{"compound": "ZrPbS2Se2", "system": "nanosheet", "method": "DFT (LDA)", "density of states within about 0.2 eV of the Fermi level [states/eV per atom]": 0.224}
{"compound": "LaAg", "space_group": "No. 221", "method": "DFT-PBEsol", "density of states within about 0.2 eV of the Fermi level [states/eV per atom]": 1.071, "mean Fermi velocity [10⁵ m/s]": 4.672, "shear modulus (Hill average) [GPa]": 13.99, "Young's modulus (Hill average) [GPa]": 38.85, "elastic constant C11 [GPa]": 66.25, "elastic constant C12 [GPa]": 53.83, "measured": "C11 60.3 GPa (270 K, elastic constant measurement), C12 43.2 GPa (270 K, elastic constant measurement)"}